DFT-r2SCAN predicts that fluorite-type nickel disilicide (+3.6% biaxial strain in the (111) plane) has an electrical resistivity at 300 K of 12 uOhm cm. When unstrained NiSi2 (Fm-3m) is measured, the resistivity is 50 μΩ cm (295 K).
DFT-PBEsol predicts that Cs2O2S2W (C2/c, monoclinic) (-2.25% biaxial strain in the (001) plane, other dimensions held) has a min. optical phonon freq. at Γ (imag. as negative) of 23.93 1/cm, an ε∞ (isotropic average) of 3.479 and a n∞ (orientational average) of 1.865.
HISS gives Hg4PbSe4Te (I-4m2, tetragonal) an average electron effective mass of 0.13 mₑ.
DFT (LDA) gives Hf2ZrIr6Pt3 (C2/m) (+1.5% biaxial strain in the (001) plane) a cell volume per atom of 15 Å3/atom.
TM predicts that zinc-blende mercuric sulfide has a cell volume per atom of 26 Å3/atom. In the lab, HgS (F-43m) shows a volume of 25.05 Å³/atom (diffraction).
DFT-PBEsol gives Ge2LaNRu2 (Fmmm, orthorhombic) a cell volume per atom of 17 Å3/atom.
optB86b-vdW gives O6SiSn2Ti (R3, rhombohedral) a theoretical band gap Eg of 1.4 eV.
DFT-HSE06 predicts that AlGa2Ir2Ti3Zn (Amm2, orthorhombic) has a formation energy per atom of -0.7 eV per atom.